Computed values

1. As5 In7 Sb2 [I-4m2]: DFT-r2SCAN density 5.554 g/cm³, mean distance to the nearest neighbour 2.685 Å, lattice constant a 4.424 Å, lattice constant c 43.44 Å, mean distance from the In site to its 4 nearest neighbours 2.703 Å
2. Ge1 Pb1 Se8 Sn2 [P2/m]: rVV10 density 6.165 g/cm³, mean distance to the nearest neighbour 2.801 Å, lattice constant a 7.104 Å, lattice constant b 4.014 Å, lattice constant c 10.91 Å, β of the conventional cell 95.63 °
3. Ga2 Ge2 In2 Se5 Te1 [Amm2]: DFT-PBEsol density 6.220 g/cm³, mean distance to the nearest neighbour 2.740 Å, lattice constant a 5.613 Å, lattice constant b 5.620 Å, lattice constant c 17.55 Å, mean distance from Te to its 5 nearest neighbours 2.826 Å
4. Al1 Ge1 Sc1 [Cmcm]: DFT-r2SCAN density 4.478 g/cm³, mean distance to the nearest neighbour 2.694 Å, lattice constant a 3.921 Å, lattice constant b 9.928 Å, lattice constant c 5.508 Å, mean distance from the Ge site to its 9 nearest neighbours 2.762 Å; vs lab value: a = 3.934, b = 9.928, c = 5.519 Å (cell quoted from ICSD entry 608009, on the paper's own axes)
5. CrGe [P213], +1.5% biaxial strain in the (001) plane: DFT-r2SCAN density 7.278 g/cm³, mean distance to the nearest neighbour 2.484 Å, shortest distance from Ge to its first shell of neighbours 2.484 Å, longest distance from Ge to its first shell of neighbours 3.012 Å, strain normal to the (001) plane -0.731 %
6. Ac1 Cu1 O6 Se1 [P312]: DFT-HSE06 density 6.678 g/cm³, mean distance to the nearest neighbour 1.887 Å, lattice constant a 5.010 Å, lattice constant c 5.324 Å, mean distance from the Se site to its 6 nearest neighbours 1.787 Å
7. Cd1 Mg5 S6 [C2/m]: DFT-HSE06 density 3.272 g/cm³, mean distance to the nearest neighbour 2.588 Å, lattice constant a 6.425 Å, lattice constant b 11.12 Å, lattice constant c 6.423 Å, β of the conventional cell 109.5 °
8. Mg1 S2 Se1 Zn2 [Imm2]: DFT-r2SCAN density 3.815 g/cm³, mean distance to the nearest neighbour 2.385 Å, lattice constant a 3.924 Å, lattice constant b 3.943 Å, lattice constant c 16.77 Å, mean distance from the Mg site to its 4 nearest neighbours 2.488 Å